* HfGe in Pnma: r²SCAN heat of formation -0.69 eV atom⁻¹
* hexagonal Sc6Ni2Si in P-62m, no. 189: r²SCAN heat of formation -0.36 eV atom⁻¹
* rhombohedral Ba2Pt in R-3m, no. 166: r²SCAN heat of formation -0.72 eV atom⁻¹
* AuPb4 in Ccce: r²SCAN heat of formation -0.05 eV atom⁻¹
* cubic Ca4Os6O19 in I23, no. 197: r²SCAN heat of formation -1.78 eV atom⁻¹
* elpasolite Rb2NaAlF6: r²SCAN heat of formation -3.46 eV atom⁻¹
* wolframite-type ZnMoO4: r²SCAN heat of formation -1.98 eV atom⁻¹; vs experiment: ZnMoO4 (P-1): formation enthalpy -1139.7 kJ/mol
* tetragonal Th4Co3Sb8 in P-42m, no. 111: r2SCAN+rVV10 heat of formation -0.72 eV atom⁻¹
* rhombohedral LaPt6B2 in R-3m, no. 166: r²SCAN heat of formation -0.73 eV atom⁻¹
* hexagonal IrAl3 in P6_3/mmc, no. 194: DFT-LDA heat of formation -0.67 eV atom⁻¹
* tetragonal Mg3TaIr4 in P4/mmm, no. 123: r²SCAN heat of formation -0.63 eV atom⁻¹
* tetragonal Zr2TaC3 in I4/mmm, no. 139: r²SCAN heat of formation -0.91 eV atom⁻¹
* monoclinic BaCrF7 in P2_1/c, no. 14: r²SCAN heat of formation -3.02 eV atom⁻¹
* monoclinic Y3Se2S2 in C2/m, no. 12: r²SCAN heat of formation -2.28 eV atom⁻¹
* triclinic SbSeS5 in P1, no. 1: r2SCAN+rVV10 heat of formation -0.01 eV atom⁻¹
* monoclinic AgFeMo2O8 in P2/c, no. 13: r2SCAN+U heat of formation -1.68 eV atom⁻¹
* orthorhombic PbGa2O5 in Cmcm, no. 63: r2SCANh heat of formation -1.57 eV atom⁻¹
* rhombohedral BaPt(BO3)2 in R-3, no. 148: r²SCAN heat of formation -2.19 eV atom⁻¹
* GeSbTe3 in P-31m, no spin: r2SCAN+D4 heat of formation -0.11 eV atom⁻¹
* triclinic Na2Sr2Si5O13 in P-1, no. 2: r²SCAN heat of formation -3.00 eV atom⁻¹
* tetragonal Zr4CoAl in P4/mcc, no. 124, spin polarization neglected: r²SCAN heat of formation -0.24 eV atom⁻¹
* monoclinic Fe3Pd4 in C2/m, no. 12: r²SCAN heat of formation -0.10 eV atom⁻¹
* 1T-ZrTe2: r2SCAN+D4 heat of formation -1.06 eV atom⁻¹; vs experiment: formation enthalpy -294.1 kJ/mol (powder, 298.15 K, fluorine combustion calorimetry)
* hexagonal Nd3MnBi5 in P6_3/mcm, no. 193: GGA-PBEsol heat of formation -0.56 eV atom⁻¹
* rhombohedral La2Fe2Ni15 in R-3m, no. 166: r²SCAN heat of formation -0.15 eV atom⁻¹
* tetragonal Mg4In5Al in P4/m, no. 83: r²SCAN heat of formation -0.07 eV atom⁻¹
* tetragonal TbCuOS in P4/nmm, no. 129: r²SCAN heat of formation -2.27 eV atom⁻¹
* monoclinic Ga2Te3 in Cc, no. 9: r²SCAN heat of formation -0.40 eV atom⁻¹; vs experiment: Ga2Te3 (α, F-43m): formation enthalpy -239 kJ/mol
* La3CI5 in P-1: r2SCAN+rVV10 heat of formation -1.53 eV atom⁻¹
* trigonal SrSiTeO6 in P312, no. 149: r²SCAN heat of formation -2.31 eV atom⁻¹
* orthorhombic LaGaTe2 in Cmcm, no. 63: r2SCAN+rVV10 heat of formation -1.23 eV atom⁻¹
* rhombohedral NaMn3I8 in R-3m, no. 166: r2SCAN+rVV10 heat of formation -0.82 eV atom⁻¹